Relaxed structures from a DFT study of Na on Ba's site in BaTiO3 (R3m)

They can include metastable forms and reference structures, such as a clean host or a free molecule. Learned potentials proposed many of the starting structures, and made any amorphous part.

A periodic cell (Ba11NaO36Ti12, charge -1), relaxed in r2SCAN with forces of up to 0.12 eV/Å left:
60
Lattice="-5.6797 6.5584 -4.6628 2.8399 8.198 4.6628 5.6797 6.5584 -4.6628" pbc="T T T"
Ba 0.004 9.835 -6.992
O -2.834 9.801 -6.892
O 2.841 9.802 -6.892
O -1.409 12.3 -6.897
O 1.413 12.303 -6.899
O 0.004 14.749 -6.898
O 1.455 17.235 -6.893
Ti 0.003 13.107 -5.96
Ba 2.844 11.472 -4.656
Ba 0.001 16.4 -4.656
O -2.837 6.543 -4.575
O 2.843 6.538 -4.573
O -4.273 9.034 -4.581
O -1.393 9.031 -4.555
O 1.396 9.033 -4.555
O 4.28 9.028 -4.579
O 0.001 11.453 -4.576
O 4.238 13.95 -4.566
O 1.448 13.951 -4.577
O 2.844 16.369 -4.551
O 1.408 18.865 -4.583
Ti -0.001 9.832 -3.57
Ti 5.68 9.773 -3.593
Ti 2.835 14.751 -3.567
Ba 0.001 3.282 -2.334
Ba -2.848 8.205 -2.334
Ba 2.851 8.192 -2.334
Ba -0.001 13.12 -2.338
Ba 5.686 13.109 -2.333
O -1.396 5.764 -2.234
O 1.398 5.766 -2.237
O 0.002 8.181 -2.227
O -1.44 10.687 -2.233
O 1.443 10.674 -2.231
O 4.229 10.668 -2.234
O -2.835 13.113 -2.236
O 2.842 13.09 -2.232
O -1.406 15.58 -2.24
O 1.392 15.58 -2.234
O 4.291 15.58 -2.228
Ti -0.005 6.544 -1.235
Ti -2.844 11.516 -1.238
Ti 2.838 11.467 -1.23
Ti -0.04 16.369 -1.237
Ti 5.718 16.369 -1.239
Ba 2.836 4.913 0.004
Ba -0.001 9.841 0.01
Ba 2.842 14.752 0.001
O 0.001 4.886 0.093
O 1.446 7.395 0.103
O 4.233 7.4 0.087
O 2.84 9.824 0.099
O -1.402 12.309 0.084
O 1.388 12.322 0.093
O 4.298 12.318 0.094
Ti 2.841 8.188 1.106
Ti -0.049 13.141 1.067
Ti 5.731 13.139 1.071
O 1.412 9.025 2.424
Na 2.833 8.185 4.419

A periodic cell (Ba11NaO36Ti12, charge +1), relaxed in r2SCAN with forces of up to 0.24 eV/Å left:
60
Lattice="-5.6797 6.5584 -4.6628 2.8399 8.198 4.6628 5.6797 6.5584 -4.6628" pbc="T T T"
Ba -0.006 9.842 -6.954
O 2.827 9.801 -6.924
O 1.404 12.278 -6.915
O 0.01 14.727 -6.922
O -1.44 12.273 -6.76
O 1.48 17.275 -6.788
Ti -0.018 13.094 -5.966
O -2.848 6.55 -4.604
O 2.934 6.468 -4.559
O 1.453 8.923 -4.579
O -4.224 9.019 -4.607
O -1.363 8.987 -4.576
O 4.299 9.009 -4.59
O 0.059 11.385 -4.555
Ba -2.845 11.452 -4.606
Ba 2.833 11.479 -4.645
O 4.28 13.932 -4.611
O -1.412 13.96 -4.551
O 1.482 13.955 -4.569
Ba -0.029 16.34 -4.645
O 2.832 16.438 -4.539
Ti 0.042 9.768 -3.601
Ti 5.623 9.765 -3.582
Ti 2.763 14.816 -3.509
Ti 2.644 4.831 -3.287
Ba -2.882 8.163 -2.31
Ba 2.856 8.151 -2.295
O -1.385 10.614 -2.269
Ba 0.03 13.099 -2.35
Ba 5.66 13.078 -2.341
O 1.444 15.541 -2.263
O 0.077 18.011 -2.325
O -1.41 5.742 -2.238
O 1.399 5.703 -2.234
O 0.018 8.14 -2.24
O 1.469 10.627 -2.23
O 4.25 10.621 -2.247
O -2.781 13.07 -2.245
O 2.858 13.055 -2.227
O -1.378 15.591 -2.212
O 4.304 15.569 -2.245
Ti -2.674 11.43 -1.313
Ti 5.706 16.398 -1.29
Ti -0.125 6.594 -1.168
Ti 2.849 11.427 -1.244
Ti -0.09 16.295 -1.122
Na -2.693 14.827 -0.252
Ba 0.032 9.801 0.01
O 6.789 13.568 -0.003
Ba 2.82 14.7 0.02
O 0.01 4.846 0.105
O 1.465 7.359 0.104
O 2.843 9.797 0.107
O -1.477 12.309 0.092
O 1.334 12.312 0.095
O 4.307 12.267 0.126
Ti 2.836 8.147 1.118
Ti -0.078 13.106 1.081
O 1.415 9.008 2.429
Ba 2.777 11.431 2.353

A periodic cell (Ba11NaO36Ti12, charge +3), relaxed in r2SCAN with forces of up to 0.44 eV/Å left:
60
Lattice="-5.6797 6.5584 -4.6628 2.8399 8.198 4.6628 5.6797 6.5584 -4.6628" pbc="T T T"
O 1.404 12.277 -6.961
O 2.873 9.781 -6.928
O -1.421 12.29 -6.924
O 0.007 14.723 -6.915
Ti 0.003 13.081 -6
O 2.282 19.637 -5.546
Ba -0.013 6.578 -4.671
Ba -2.833 11.456 -4.679
Ba 2.836 11.452 -4.696
Ba 0.008 16.378 -4.684
O -2.841 6.508 -4.618
O 2.859 6.544 -4.587
O -4.257 9.004 -4.624
O -1.389 9.005 -4.61
O 1.415 9.026 -4.591
O 4.317 9.003 -4.6
O 0.011 11.437 -4.617
O 1.473 13.935 -4.597
O 4.288 13.911 -4.616
O 2.877 16.343 -4.611
O 1.477 18.886 -4.637
O -1.473 13.931 -4.503
Ti 0.026 9.83 -3.626
Ti 5.676 9.823 -3.61
Ti 2.724 5.074 -3.466
Ti 2.768 14.672 -3.5
Ba -2.868 8.133 -2.374
Ba 2.86 8.214 -2.352
Ba -0.009 3.308 -2.323
O 1.444 5.739 -2.291
O -1.38 5.762 -2.267
O -4.176 10.705 -2.259
O -1.428 10.712 -2.312
O 1.471 10.696 -2.261
O 4.249 10.682 -2.279
Ba -0.009 13.104 -2.334
O 2.852 13.127 -2.296
Ba 5.661 13.099 -2.336
O 1.416 15.546 -2.312
O 4.332 15.582 -2.264
O 0.03 17.968 -2.301
Ba 2.853 18.021 -2.324
O 0.018 8.173 -2.242
O -1.44 15.527 -2.246
Ti 2.844 11.497 -1.271
Ti -0.1 6.615 -1.188
Ti 5.732 16.345 -1.249
Ti -0.056 16.398 -1.248
Ti -2.745 11.183 -1.146
Na 0.046 0.358 0.001
Ba 0.04 9.805 -0.004
O 2.87 9.873 0.03
O 0.024 4.867 0.059
O -1.312 12.2 0.05
O 1.439 12.317 0.055
O 4.327 12.328 0.063
O 1.497 7.373 0.151
Ti 2.855 8.382 1.034
Ti -0.027 13.143 1.055
O 1.465 8.994 2.392

A periodic cell (Ba11NaO36Ti12, charge +2, atomic moments summing to 0.9 μB), relaxed in r2SCAN with forces of up to 0.18 eV/Å left:
60
Lattice="-5.6797 6.5584 -4.6628 2.8399 8.198 4.6628 5.6797 6.5584 -4.6628" pbc="T T T"
Na 0.06 13.163 -8.971
Ba -0.042 9.865 -6.958
O 2.913 9.709 -6.904
O -2.833 9.826 -6.898
O -1.383 12.327 -6.947
O 1.412 12.295 -6.925
O 0.018 14.745 -6.946
O 1.487 17.282 -6.902
Ti -0.003 13.107 -5.982
Ti 2.624 8.306 -5.69
Ba -0.06 6.566 -4.653
Ba 2.831 11.501 -4.682
O -2.876 6.548 -4.595
O 2.858 6.558 -4.613
O 4.297 8.948 -4.65
O 1.391 9.041 -4.597
O -1.422 9.062 -4.56
O -0.012 11.469 -4.583
O 1.462 13.986 -4.578
O 4.227 13.971 -4.586
O 2.841 16.426 -4.583
O 1.428 18.86 -4.611
Ti 5.668 9.755 -3.642
Ti -0.168 9.958 -3.483
Ti 2.824 14.661 -3.519
Ba 2.827 8.212 -2.368
Ba 0.005 3.342 -2.345
O -1.399 5.783 -2.255
O 1.409 5.79 -2.267
Ba -2.867 8.201 -2.338
O -1.433 10.742 -2.269
O 1.422 10.699 -2.26
O 4.181 10.678 -2.252
O 2.819 13.133 -2.279
Ba 5.616 13.062 -2.343
Ba -0.011 13.161 -2.321
O -0.011 8.205 -2.235
O 1.393 15.617 -2.25
O 4.369 15.565 -2.242
Ti -0.042 6.585 -1.267
Ti 2.79 11.473 -1.252
Ti -0.035 16.418 -1.239
Ti -2.919 11.373 -0.999
O 1.403 2.47 0.048
Ba 2.788 4.934 -0.011
O 4.269 7.401 -0.003
Ba -0.034 9.86 0.02
Ba 5.682 9.867 -0.022
O -0.02 4.869 0.073
O 1.449 7.458 0.147
O 2.788 9.873 0.091
O -1.427 12.313 0.072
O 1.377 12.343 0.051
O 4.303 12.348 0.071
Ti 2.948 8.238 0.913
Ti -0.064 13.164 1.035
Ti 5.678 13.182 1.056
O 4.282 9.073 2.315
O 2.83 6.666 2.432
O 2.293 7.882 2.842

A periodic cell (Ba11NaO36Ti12, charge +3), relaxed in r2SCAN with forces of up to 0.48 eV/Å left:
60
Lattice="-5.6797 6.5584 -4.6628 2.8399 8.198 4.6628 5.6797 6.5584 -4.6628" pbc="T T T"
Na 0.075 13.116 -9.024
Ba -0.042 9.863 -6.962
O -1.383 12.331 -6.957
O 0.009 14.746 -6.96
O 2.916 9.724 -6.904
O -2.822 9.845 -6.907
O 1.411 12.293 -6.922
O 1.465 17.248 -6.918
Ti -0.001 13.105 -5.966
Ti 2.634 8.3 -5.683
Ba 2.829 11.505 -4.666
O -1.402 13.953 -4.667
O -2.874 6.556 -4.599
Ba -0.058 6.569 -4.643
O 2.85 6.566 -4.61
O 1.4 9.044 -4.6
O 4.29 8.951 -4.642
O -0.014 11.479 -4.592
O 1.449 13.986 -4.58
O 4.226 13.975 -4.582
O 2.835 16.436 -4.604
O 1.424 18.864 -4.622
O -1.411 9.064 -4.548
Ti 5.681 9.755 -3.619
Ti -0.152 9.962 -3.48
Ti 2.825 14.679 -3.525
O -1.347 15.655 -2.364
Ba 0.001 3.322 -2.336
O -1.397 5.778 -2.252
O 1.404 5.778 -2.261
Ba -2.873 8.188 -2.327
Ba 2.818 8.209 -2.342
O -1.439 10.736 -2.28
O 1.419 10.71 -2.259
O 2.823 13.148 -2.283
Ba 5.627 13.068 -2.324
Ba -0.022 13.156 -2.309
O 4.369 15.589 -2.251
O -0.014 8.205 -2.239
O 4.178 10.674 -2.241
O 1.407 15.623 -2.244
Ti -0.025 6.595 -1.254
Ti 2.795 11.481 -1.244
Ti -0.044 16.413 -1.243
Ti -2.919 11.398 -1.008
O 1.397 2.469 0.047
Ba 2.792 4.927 -0.009
Ba -0.035 9.862 0.017
Ba 5.682 9.865 -0.018
O -0.027 4.869 0.077
O 1.449 7.438 0.121
O 2.778 9.87 0.101
O -1.425 12.309 0.077
O 1.38 12.345 0.059
O 4.301 12.35 0.084
Ti 2.949 8.23 0.936
Ti -0.058 13.164 1.043
Ti 5.671 13.179 1.075
O 2.837 6.634 2.399
O 2.232 7.875 2.799

A periodic cell (Ba11NaO36Ti12, charge +2, atomic moments summing to 0.9 μB), relaxed in r2SCAN with forces of up to 0.41 eV/Å left:
60
Lattice="-5.6797 6.5584 -4.6628 2.8399 8.198 4.6628 5.6797 6.5584 -4.6628" pbc="T T T"
Ba 0.025 9.809 -6.972
O 1.407 12.278 -6.969
O 2.864 9.779 -6.931
O -1.405 12.289 -6.932
O 0.014 14.73 -6.909
Ti 0.004 13.083 -6.011
O 2.298 19.639 -5.507
Ba -0.019 6.576 -4.672
Ba 2.838 11.439 -4.699
Ba -0.001 16.37 -4.686
O -2.846 6.506 -4.615
O 2.865 6.537 -4.587
O -4.251 9.015 -4.622
O -1.385 9.007 -4.597
O 1.41 9.016 -4.593
O 4.315 9.015 -4.595
O 0.017 11.435 -4.614
O 1.481 13.934 -4.598
O 4.281 13.916 -4.617
O 2.875 16.34 -4.615
O 1.496 18.888 -4.634
O -1.466 13.93 -4.498
Ti 0.024 9.822 -3.635
Ti 5.663 9.818 -3.618
Ti 2.711 5.078 -3.469
Ti 2.762 14.669 -3.487
Ba -2.867 8.13 -2.389
Ba 2.862 8.213 -2.357
Ba 5.64 13.111 -2.352
Ba -0.016 3.313 -2.334
O 1.444 5.749 -2.29
O -1.38 5.761 -2.261
O -4.162 10.731 -2.257
O -1.418 10.712 -2.311
O 1.471 10.688 -2.258
O 4.253 10.682 -2.274
Ba 0.016 13.112 -2.339
O 2.853 13.12 -2.296
O 1.42 15.551 -2.313
O 4.319 15.566 -2.264
O 0.033 17.967 -2.296
O 0.023 8.175 -2.225
O -1.441 15.526 -2.238
Ti 2.838 11.483 -1.272
Ti 5.729 16.353 -1.273
Ti -0.105 6.616 -1.181
Ti -2.738 11.16 -1.156
Ti -0.075 16.401 -1.245
Na 0.029 0.4 -0.005
Ba 2.842 4.906 -0.033
Ba 0.044 9.808 0.017
O 2.867 9.863 0.03
O -1.337 12.225 0.023
O 0.024 4.873 0.062
O 1.43 12.315 0.052
O 4.343 12.319 0.06
O 1.494 7.364 0.166
Ti 2.852 8.362 1.031
Ti -0.015 13.148 1.053
O 1.463 8.991 2.397

A periodic cell (Ba11NaO36Ti12, charge +1), relaxed in r2SCAN with forces of up to 0.25 eV/Å left:
60
Lattice="-5.6797 6.5584 -4.6628 2.8399 8.198 4.6628 5.6797 6.5584 -4.6628" pbc="T T T"
Na 0.006 13.112 -9.084
Ba -0.039 9.867 -6.964
O -2.808 9.844 -6.902
O -1.376 12.321 -6.95
O 1.424 12.293 -6.92
O 0.019 14.745 -6.942
O 1.478 17.244 -6.912
Ti -0.018 13.114 -5.98
Ti 2.647 8.293 -5.693
Ba 2.837 11.494 -4.673
O -1.401 13.939 -4.658
O -2.855 6.556 -4.604
Ba -0.051 6.571 -4.634
O 2.83 6.564 -4.579
O 4.292 8.944 -4.628
O 1.412 9.038 -4.608
O 0.005 11.479 -4.588
O 1.473 13.985 -4.573
O 4.257 13.956 -4.599
O 2.853 16.442 -4.608
O 1.432 18.86 -4.626
O -1.394 9.071 -4.546
Ti 5.671 9.751 -3.63
Ti -0.154 9.962 -3.486
Ti 2.79 14.704 -3.495
O -1.285 15.65 -2.381
Ba -0.012 3.323 -2.318
O 1.425 5.749 -2.273
Ba -2.876 8.195 -2.33
Ba 2.82 8.204 -2.335
O -1.424 10.752 -2.291
O 2.829 13.136 -2.285
Ba 5.629 13.056 -2.323
Ba -0.029 13.168 -2.305
O 1.481 15.611 -2.26
O 4.393 15.559 -2.253
O -1.388 5.777 -2.247
O -0.004 8.201 -2.239
O 1.429 10.699 -2.247
O 4.178 10.656 -2.233
O 5.764 17.905 -2.243
Ti -0.062 16.412 -1.272
Ti -0.062 6.62 -1.226
Ti 2.792 11.482 -1.234
Ti -2.956 11.414 -1.034
O 1.403 2.463 0.038
Ba 2.782 4.93 -0.012
Ba -0.044 9.866 0.024
Ba 5.672 9.859 -0.013
O -0.017 4.862 0.09
O 1.456 7.434 0.082
O 2.772 9.867 0.128
O -1.41 12.32 0.087
O 1.388 12.343 0.06
O 4.292 12.331 0.082
Ti 2.924 8.21 0.963
Ti -0.068 13.178 1.048
Ti 5.624 13.195 1.1
O 2.829 6.691 2.409
O 2.11 7.962 2.753

A periodic cell (Ba11NaO36Ti12, charge +1), relaxed in r2SCAN with forces of up to 0.21 eV/Å left:
60
Lattice="-5.6797 6.5584 -4.6628 2.8399 8.198 4.6628 5.6797 6.5584 -4.6628" pbc="T T T"
O 2.801 9.823 -6.973
O 1.426 17.166 -6.967
O -2.817 9.728 -6.883
Ba -0.007 9.798 -6.904
O -1.379 12.268 -6.915
O 1.46 12.271 -6.881
O 0.027 14.703 -6.944
Ti 0.025 13.103 -5.99
Ti -2.888 8.21 -5.805
Ba 0.024 6.56 -4.654
Ba -2.802 11.463 -4.701
O -2.898 6.448 -4.568
O 2.876 6.558 -4.577
O -4.263 8.968 -4.625
O 1.402 9.026 -4.56
O 4.288 9.031 -4.613
O 0.004 11.423 -4.552
Ba 2.855 11.481 -4.614
O 1.483 13.944 -4.565
O 4.313 13.897 -4.612
O -1.414 13.966 -4.608
Ba 0.019 16.387 -4.641
O 2.893 16.371 -4.577
O 1.525 18.842 -4.614
O -1.416 8.983 -4.545
O 2.96 19.252 -4.527
Ti 0.051 9.828 -3.56
Ti 5.662 9.813 -3.598
Ti 2.772 5.064 -3.468
Ti 2.781 14.82 -3.514
Ti -2.647 5.031 -3.347
O -1.375 5.72 -2.282
O 1.482 5.717 -2.295
Ba -2.839 8.185 -2.304
Ba 2.885 8.209 -2.312
O 4.262 10.639 -2.262
Ba 0.042 13.126 -2.311
Ba 5.683 13.125 -2.289
O -1.406 15.522 -2.267
O 1.457 15.532 -2.262
O 0.015 8.154 -2.24
O 1.468 10.649 -2.242
O -1.384 10.701 -2.17
O 2.873 13.057 -2.219
O 4.323 15.569 -2.241
Ti -2.875 11.448 -1.398
Ti 2.861 11.444 -1.232
Ti 5.752 16.352 -1.237
Ti 0.043 6.694 -1.056
Na 0.051 0.261 -0.053
O 1.416 7.378 0.023
Ba 0.052 9.836 0.045
O 0.038 4.862 0.068
O 2.866 9.819 0.091
O 1.328 12.284 0.083
O 4.404 12.296 0.089
Ti 2.974 8.192 1.177
O 2.825 6.476 2.219
Ba 2.884 11.457 2.338
O 1.425 9.022 2.42

A periodic cell (Ba11NaO36Ti12, charge +1), relaxed in r2SCAN with forces of up to 0.26 eV/Å left:
60
Lattice="-5.6797 6.5584 -4.6628 2.8399 8.198 4.6628 5.6797 6.5584 -4.6628" pbc="T T T"
Na -0.048 13.052 -9.079
Ba -0.041 9.876 -6.966
O -1.373 12.326 -6.957
O -2.804 9.844 -6.911
O 1.426 12.297 -6.925
O 0.019 14.749 -6.945
O 1.48 17.247 -6.914
Ti -0.018 13.115 -5.984
Ti 2.649 8.292 -5.696
Ba 2.834 11.503 -4.676
O -1.398 13.937 -4.664
O -2.849 6.554 -4.615
Ba -0.047 6.575 -4.632
O 2.834 6.565 -4.584
O 4.292 8.95 -4.631
O 1.412 9.04 -4.615
O -1.391 9.07 -4.552
O 0.006 11.48 -4.594
O 1.472 13.99 -4.575
O 4.264 13.958 -4.607
O 2.853 16.439 -4.609
O 1.436 18.865 -4.63
Ti 2.767 5.002 -3.556
Ti 5.67 9.75 -3.633
Ti -0.155 9.966 -3.491
Ti 2.783 14.708 -3.491
O -1.28 15.648 -2.386
Ba -0.013 3.316 -2.326
O 1.429 5.743 -2.279
O -1.388 5.774 -2.253
Ba -2.881 8.193 -2.34
Ba 2.817 8.205 -2.34
O 1.428 10.698 -2.253
O -1.427 10.75 -2.293
O 2.826 13.134 -2.284
Ba 5.627 13.055 -2.326
Ba -0.036 13.159 -2.315
O 1.481 15.608 -2.269
O 4.393 15.563 -2.258
O -0.004 8.202 -2.242
O 4.176 10.656 -2.239
O 5.763 17.904 -2.245
Ti -0.072 16.418 -1.268
Ti -0.077 6.627 -1.221
Ti 2.79 11.48 -1.238
Ti -2.961 11.417 -1.033
O 1.405 2.468 0.032
Ba 2.786 4.924 -0.018
Ba -0.039 9.873 0.019
Ba 5.665 9.865 -0.022
O -0.016 4.861 0.083
O 1.46 7.429 0.074
O 2.771 9.864 0.124
O -1.411 12.323 0.083
O 1.387 12.348 0.054
O 4.289 12.331 0.075
Ti 2.925 8.209 0.955
Ti -0.071 13.18 1.044
O 2.829 6.698 2.408
O 2.105 7.97 2.741

A periodic cell (Ba25NaO78Ti26, charge -1), relaxed in r2SCAN:
130
Lattice="-2.8399 11.4772 -4.6628 -8.5196 -1.6396 -9.3255 -5.6797 6.5584 9.3255" pbc="T T T"
O -9.918 4.107 -11.562
O -9.95 9.023 -11.572
Ti -11.358 9.837 -10.652
Ba -8.521 8.197 -9.333
O -8.519 3.236 -9.235
O -9.962 5.745 -9.231
O -11.357 8.167 -9.244
O -12.81 10.676 -9.243
O -9.908 10.677 -9.243
O -7.119 10.673 -9.233
O -14.202 13.097 -9.234
Ti -8.519 1.57 -8.275
Ti -11.357 6.56 -8.252
Ti -8.517 11.475 -8.249
Ba -8.518 4.901 -7.002
Ba -11.357 9.84 -7.01
Ba -5.669 9.845 -6.993
O -8.518 -0.008 -6.908
O -9.973 2.465 -6.9
O -7.064 2.468 -6.899
O -11.359 4.893 -6.901
O -5.678 4.897 -6.899
O -12.799 7.395 -6.904
O -9.911 7.394 -6.901
O -7.122 7.392 -6.902
O -8.519 9.813 -6.905
O -12.756 12.313 -6.904
O -9.964 12.312 -6.899
Ti -11.358 3.272 -5.916
Ti -5.68 3.273 -5.916
Ti -8.509 8.2 -5.91
Ti -11.367 13.12 -5.909
Ba -8.518 1.635 -4.667
Ba -11.358 6.555 -4.663
Ba -5.674 6.563 -4.663
Ba -14.204 11.484 -4.664
Ba -8.513 11.477 -4.666
O -5.674 1.618 -4.569
O -9.912 4.112 -4.572
O -7.122 4.113 -4.566
O -4.233 4.112 -4.565
O -8.517 6.536 -4.569
O -12.755 9.034 -4.574
O -9.96 9.032 -4.57
O -7.062 9.039 -4.573
O -4.271 9.032 -4.585
O -11.361 11.452 -4.571
O -5.674 11.46 -4.585
O -15.606 13.953 -4.586
O -12.818 13.957 -4.575
O -9.923 13.951 -4.568
Ti -8.523 4.919 -3.578
Ti -2.835 4.917 -3.578
Ti -11.361 9.832 -3.58
Ti -5.624 9.868 -3.611
Ti -14.255 14.789 -3.611
Ba -11.371 3.286 -2.332
Ba -5.668 3.27 -2.326
Ba -14.199 8.186 -2.328
Ba -8.517 8.199 -2.334
Ba -2.837 8.209 -2.349
Ba -11.377 13.122 -2.338
Ba -5.666 13.107 -2.348
O -4.224 0.829 -2.237
O -2.829 3.245 -2.238
O -8.521 3.256 -2.24
O -12.769 5.746 -2.241
O -9.97 5.749 -2.24
O -4.28 5.746 -2.233
O -7.076 5.752 -2.237
O -11.367 8.168 -2.243
O -5.669 8.167 -2.238
O -12.801 10.668 -2.241
O -9.919 10.672 -2.238
O -7.124 10.683 -2.239
O -4.249 10.664 -2.245
O -14.21 13.082 -2.236
O -8.526 13.097 -2.236
O -12.757 15.603 -2.239
Ti -5.676 6.562 -1.253
Ti -14.202 11.469 -1.251
Ti -8.516 11.476 -1.256
Ti -2.793 1.611 -1.246
Ti -11.404 6.532 -1.247
Ba -8.527 4.919 -0.002
Ba -2.833 4.908 -0.001
Ba -11.365 9.831 -0.003
Ba -5.676 9.84 -0.007
Ba -8.521 14.759 0.003
O -4.287 2.474 0.102
O -1.402 2.462 0.078
O -11.362 4.903 0.074
O -5.682 4.894 0.096
O -12.794 7.383 0.076
O -9.912 7.397 0.099
O -7.119 7.395 0.093
O -4.234 7.388 0.094
O -8.518 9.819 0.093
O -12.755 12.31 0.096
O -9.965 12.312 0.096
O -7.081 12.317 0.093
O -11.363 14.733 0.091
Ti -5.678 3.276 1.081
Ti -8.524 8.197 1.078
Ti -11.355 13.119 1.084
Ti -5.679 13.119 1.075
Ba -11.371 6.549 2.313
Ba -5.679 6.556 2.336
Ba -8.518 11.492 2.337
O -7.127 4.114 2.426
O -4.242 4.111 2.427
O -8.518 6.541 2.425
O -9.955 9.033 2.427
O -7.071 9.036 2.425
O -5.678 11.455 2.422
O -9.915 13.964 2.424
O -7.125 13.964 2.426
O -8.519 16.392 2.425
Ti -8.526 4.92 3.41
Ti -5.679 9.837 3.414
Ti -8.519 14.807 3.418
Ba -8.516 8.197 4.666
O -7.074 5.755 4.76
O -4.284 5.754 4.759
O -5.677 8.176 4.755
O -7.117 10.671 4.754
O -8.52 13.088 4.765
Ti -5.678 6.556 5.765
O -7.104 7.382 7.087
Na -5.688 6.549 9.091

A periodic cell (Ba25NaO78Ti26, charge +1), relaxed in r2SCAN:
130
Lattice="-2.8399 11.4772 -4.6628 -8.5196 -1.6396 -9.3255 -5.6797 6.5584 9.3255" pbc="T T T"
O -9.995 9.018 -11.554
O -9.955 4.128 -11.544
Ti -11.403 9.843 -10.616
Ba -8.557 8.213 -9.313
O -8.549 3.24 -9.216
O -9.986 5.75 -9.211
O -11.366 8.163 -9.184
O -12.801 10.693 -9.204
O -9.922 10.689 -9.211
O -7.141 10.685 -9.221
O -14.221 13.094 -9.22
Ti -8.563 1.574 -8.259
Ti -11.385 6.562 -8.22
Ti -8.54 11.485 -8.237
Ba -8.555 4.895 -6.979
Ba -11.375 9.842 -6.978
Ba -5.71 9.859 -6.995
O -8.558 -0.013 -6.9
O -10 2.465 -6.886
O -7.086 2.476 -6.878
O -11.386 4.89 -6.879
O -5.697 4.906 -6.884
O -12.826 7.396 -6.871
O -9.929 7.388 -6.862
O -7.134 7.384 -6.881
O -8.535 9.805 -6.866
O -12.781 12.321 -6.881
O -9.991 12.318 -6.873
Ti -11.388 3.275 -5.9
Ti -5.714 3.273 -5.9
Ti -8.555 8.193 -5.886
Ti -11.394 13.114 -5.9
Ba -8.534 1.647 -4.654
O -9.936 4.114 -4.554
Ba -5.74 6.516 -4.631
Ba -11.393 6.557 -4.638
O -4.58 10.307 -4.635
Ba -14.199 11.486 -4.628
Ba -8.575 11.472 -4.65
O -15.719 13.963 -4.564
O -12.89 13.971 -4.551
O -5.693 1.631 -4.548
O -7.143 4.126 -4.546
O -4.253 4.15 -4.544
O -8.547 6.538 -4.537
O -12.778 9.047 -4.548
O -9.981 9.039 -4.536
O -7.071 9.018 -4.511
O -5.598 11.392 -4.541
O -11.379 11.466 -4.543
O -9.938 13.964 -4.54
Ti -8.566 4.917 -3.559
Ti -2.87 4.968 -3.572
Ti -11.395 9.832 -3.554
Ti -14.311 14.799 -3.588
Ti -5.906 9.782 -3.264
Ba -11.367 3.309 -2.326
Ba -5.705 3.263 -2.318
Ba -14.216 8.207 -2.319
Ba -8.62 8.159 -2.27
O -5.643 8.207 -2.293
Ba -2.848 8.225 -2.265
Ba -11.438 13.145 -2.322
Ba -5.685 13.123 -2.305
O -4.242 0.848 -2.201
O -8.539 3.263 -2.213
O -2.858 3.28 -2.236
O -9.998 5.747 -2.216
O -12.79 5.759 -2.226
O -7.092 5.773 -2.199
O -4.313 5.767 -2.203
O -11.395 8.182 -2.218
O -12.833 10.683 -2.218
O -9.947 10.695 -2.192
O -7.165 10.679 -2.222
O -14.25 13.09 -2.214
O -8.56 13.105 -2.219
O -12.795 15.616 -2.222
O -4.321 10.661 -2.073
Ti -2.806 1.69 -1.288
Ti -11.447 6.538 -1.223
Ti -5.705 6.459 -1.152
Ti -14.244 11.474 -1.232
Ti -8.649 11.533 -1.146
Na -14.038 5.039 -0.212
Ba -8.574 4.911 0.027
Ba -2.85 4.92 0.034
Ba -11.418 9.831 0.03
Ba -8.552 14.787 0.002
O -4.301 2.426 0.139
O -1.438 2.478 0.083
O -11.423 4.91 0.094
O -5.696 4.909 0.089
O -12.832 7.376 0.088
O -9.941 7.4 0.126
O -7.138 7.408 0.1
O -4.267 7.399 0.115
O -8.553 9.826 0.116
Ba -5.714 9.834 0.099
O -12.767 12.325 0.126
O -9.956 12.322 0.117
O -7.091 12.313 0.1
O -11.381 14.725 0.122
Ti -5.702 3.238 1.125
Ti -8.563 8.201 1.104
Ti -11.434 13.142 1.134
Ti -5.671 13.106 1.071
Ba -11.41 6.556 2.336
O -7.154 4.12 2.437
O -4.273 4.113 2.436
O -8.542 6.546 2.436
Ba -5.708 6.561 2.372
O -9.979 9.04 2.444
Ba -8.552 11.476 2.36
O -5.697 11.458 2.444
O -7.111 13.935 2.412
O -8.506 16.371 2.417
O -7.099 9.046 2.459
O -9.942 14.021 2.539
Ti -8.561 4.938 3.419
Ti -5.699 9.838 3.442
Ti -8.399 14.757 3.353
Ba -8.541 8.213 4.668
O -7.101 5.766 4.774
O -4.308 5.766 4.77
O -5.708 8.194 4.782
O -7.16 10.734 4.774
O -8.592 13.194 4.802
Ti -5.708 6.557 5.779
O -7.132 7.408 7.097

A periodic cell (Ba11NaO36Ti12, charge -1), relaxed in r2SCAN with forces of up to 0.19 eV/Å left:
60
Lattice="-5.6797 6.5584 -4.6628 2.8399 8.198 4.6628 5.6797 6.5584 -4.6628" pbc="T T T"
Na 0.125 13.183 -8.996
O 1.429 12.278 -7.014
Ba 0.005 9.821 -6.913
Ti -2.832 8.146 -5.676
Ti 0.003 13.123 -5.681
Ti 2.894 8.169 -5.647
O -2.864 6.585 -4.665
O 2.815 6.573 -4.659
O -4.262 9.006 -4.654
O -1.463 8.994 -4.667
O 1.448 8.99 -4.665
O 4.231 8.991 -4.668
O -0.003 11.494 -4.684
O -1.397 13.904 -4.673
O 1.379 13.918 -4.68
O 2.824 16.451 -4.679
Ba 0.008 6.541 -4.594
Ba -2.826 11.452 -4.599
Ba 2.855 11.468 -4.588
O 4.232 13.953 -4.635
Ba 0.013 16.388 -4.579
O 1.414 18.853 -4.648
Ti 2.939 4.926 -3.392
Ti 5.718 9.777 -3.36
Ti 2.897 14.729 -3.378
Ti -2.864 4.931 -3.334
Ti 0.01 9.841 -3.345
O 2.825 3.342 -2.356
O 4.238 5.732 -2.353
O 5.681 8.194 -2.353
O 1.389 10.637 -2.351
O 7.06 10.63 -2.351
O 2.824 13.144 -2.351
O -2.845 3.303 -2.348
O -1.465 5.728 -2.347
O 1.404 5.761 -2.3
O -0.016 8.235 -2.343
O 4.274 10.623 -2.34
O -1.4 10.652 -2.334
O 1.401 15.574 -2.312
O 4.221 15.555 -2.345
Ba 0.014 3.266 -2.246
Ba -2.836 8.189 -2.248
Ba 2.862 8.191 -2.247
Ba 0 13.128 -2.241
Ba 5.686 13.096 -2.246
Ti 0.071 6.524 -1.06
Ti -2.818 11.53 -0.995
Ti 2.86 11.464 -1.008
O -0.016 4.956 -0.021
O 1.373 7.36 0
O 2.836 9.859 -0.004
O -1.455 12.287 -0.007
O 1.439 12.272 -0.018
O 4.224 12.279 -0.016
Ba 0.005 9.834 0.072
Ti 2.841 8.199 1.396
O 2.826 6.557 2.311
O 1.418 8.999 2.322
O 4.229 9.007 2.32
